First-principles data

1. AlZnPdTi (space group F-43m, No. 216), neutral palladium antisite on the zinc site, 32-atom cell, μi = μi(pure element): MACE-MPA-0 (machine-learned potential) defect formation energy -1.15 eV
2. AuCuSn2 (space group P-1), Pt substituting for Au (site 1 of 2), 1 in 6: PET-OMAD-S (machine-learned potential) substitution energy -0.84 eV
3. Pd4Cu3Sn2 (space group C2/m): HSE06 atomic volume 15.1 Å3/atom
4. SbGaTe3 (space group P21/m, No. 11): rVV10 minimum optical phonon frequency ω_min at the Γ point (imaginary modes negative) 20.02 cm⁻¹
5. CuKC2 (space group P42/mmc, No. 131): r²SCAN lattice constant a 4.887 angstrom, c lattice constant 7.544 angstrom; vs measured: a = 4.908 Å (X-ray powder diffraction)
6. SnAl6In2Sb7 (space group Imm2, No. 44), pair arrangement: intermediate: r²SCAN (remark: doubtful: the cells may differ in a second way, such as a distortion that only some of them made, so their differences needn't come from the stated change) computed largest energy gap near the Fermi level 0.778 eV
7. BiFeO4 (space group Cmmm, No. 65): OFR2 electronic DOS in a window of about ±0.4 eV centered on the Fermi energy 0.410 states/eV per atom, spin polarization P close to the Fermi level -2.00 %, maximum local spin moment 2.954 μB
8. NbPd2 (space group Immm): optB88-vdW electronic DOS in a window of about ±0.4 eV centered on the Fermi energy 0.642 states/eV per atom
9. SrLaGa2 (space group P21/m), (010) surface, 4.3 Å film: r2SCAN+SOC (remark: doubtful) electronic DOS in a window of about ±0.2 eV centered on the Fermi energy 0.654 states/eV per atom
10. Pd2PtTi (space group P4/mmm, No. 123): PBEsol computed Eg 0.00 eV
11. InSbTe2 (space group R-3m, No. 166), (10-10) slab, 3.8 Å thin film: PBEsol surface formation energy 0.39 J/m2
12. AlAu6Pd (space group Fmmm, No. 69): r²SCAN electronic DOS in a window of about ±0.4 eV centered on the Fermi energy 0.302 states/eV per atom
13. ordered Mg0.5Cd0.25Hg0.25Se0.25Te0.75 (space group Pm, No. 6): BLYP+D3 computed Eg 1.05 eV
14. HfNiAuAl (space group P-3m1), (10-10) surface, 3.7 Å film: r²SCAN average nearest-neighbour interatomic distance 2.499 angstrom, height difference between the highest and lowest nuclei in the film 2.928 angstrom, closest atom–atom distance 2.366 angstrom
15. PdSnS (space group P213): PBEsol (remark: doubtful: the gap is so narrow that the bands may be crossed or inverted) computed Eg 0.06 eV
16. Li4CuNBr2 (space group Immm): PET-OMAD-S (machine-learned potential) incompressibility 38 GPa
17. NbZr4C4 (space group I4/m, No. 87), (001) slab, 4.7 Å thin film: r2SCAN+SOC work function 3.31 eV
18. ordered InP0.5Sb0.5 (space group P-1, No. 2), phosphorus-site arsenic (6-fold site), 1/9 substitution: PBEsol substitution energy -0.08 eV
19. Fe5Mn2 (space group P-1, No. 2), (100) slab, 8.7 Å thin film: HSE06 magnetic moment per atom 3.30 μ_B/atom
20. Ta5NbC6 (space group P-3m1), Hf substituting for Nb, 1 in 4: PBEsol lattice constant a 3.145 angstrom, c lattice constant 15.41 angstrom, average distance from the impurity site to the 6 nearest atoms 2.255 angstrom, relative change in mean atomic volume 0.383 %
21. Co2LaP2 (space group P4/nmm, No. 129): PBEsol electronic DOS in a window of about ±0.2 eV centered on the Fermi energy 0.609 states/eV per atom, spin polarization P close to the Fermi level 8.80 %, maximum local spin moment 0.574 μB; vs measured: Co2LaP2 (I4/mmm): ordered moment = 0.44 μB (for Co, by neutron diffraction, on a polycrystal)
22. Ta2Si (space group I4/mcm), Pd substituting for Si, 1 in 8: r²SCAN lattice constant a 6.210 angstrom, c lattice constant 5.039 angstrom, average distance from the impurity site to the 10 nearest atoms 2.644 angstrom, relative change in mean atomic volume 1.154 %
23. InCuPdRh (space group F-43m, No. 216), neutral missing indium atom, 32-atom cell, μi = μi(pure element): r²SCAN (remark: doubtful) defect formation energy 3.68 eV
24. ordered Ta0.125Nb0.875As0.25P0.75 (space group Cm, No. 8), neutral missing phosphorus atom (site 1 of 6), 32-atom cell, μi = μi(pure element): r²SCAN defect formation energy 4.45 eV